Computed values

With r2SCAN+rVV10, with faces that a learned potential relaxed and DFT didn't, we obtain for Hf2Si2TeS in P4mm (face: (0 0 1)) an E_f (5 nm NP, from slabs relaxed by MLIP, not DFT) of -0.862 eV per atom.
With DFT-r2SCAN, we obtain for Ac in #225 (spin-unpolarized) a formation energy of 0.00 eV per atom.
With r2SCAN+rVV10, we obtain for CoBrCl in #25 a mass density of 3.80 g/cm3 and a cohesive energy of 3.40 eV per atom.
With DFT-r2SCAN, we obtain for Zn₂Ni₃Sr in #65 a mass density of 7.08 g/cm3, a signed distance to the hull of all other phases (positive above) of 25 meV atom⁻¹, a cohesive energy of 3.29 eV per atom and a DOS(E_F) of 0.36 per eV per atom.
With PySCF (B3LYP, small basis), we obtain for HF with O=C(O)CC(F)(F)F at 175 °C and 15000 Pa (remark: the pressure is the additive's, beside 1,000 Pa of HF) a ratio of additive-assisted to total nitride etch rate of 0.91, an E_TS (additive-assisted, on oxide) of 0.05 eV, a log₁₀ of the etch rate R_nitride in nm·min⁻¹ of -1.72 and a log₁₀(selectivity for nitride) of 3.64.
When YSF (P63/mmc) is measured, the volume is 19.88 Å³/atom (diffraction). Calculations on beta-YSF with DFT-r2SCAN yield a volume per atom of 19.8 Å³ per atom.
Calculations on Ca₄AsCl₅ in #71 with r2SCAN+rVV10 yield a magnetic moment of 0.00 μB per atom.
With DFT-r2SCAN, we obtain for AcB₄O₆N in #31 a magnetic moment of 0.00 μB per atom.
With DFT-r2SCAN, we obtain for IrMnCa₂Si₂ in #115 a magnetic moment of 0.47 μB per atom.
With our DFT code (r2SCAN), we obtain for B-doped diamond (C) grown at 900 °C with a dopant concentration of 10^19 cm⁻³ (remark: an upper limit) a log10 of the number of compensating elementary charges per cm³ of 12.
Calculations on K₅Li₁₅Si₅O₂₁ in #1 with DFT-r2SCAN yield a mass density of 2.58 g/cm3 and a cohesive energy of 4.81 eV per atom.
Calculations on Ge₂As₂S in #9 with DFT-HSE06 yield a calculated minimum vertical gap between the valence and conduction bands of 1.55 eV.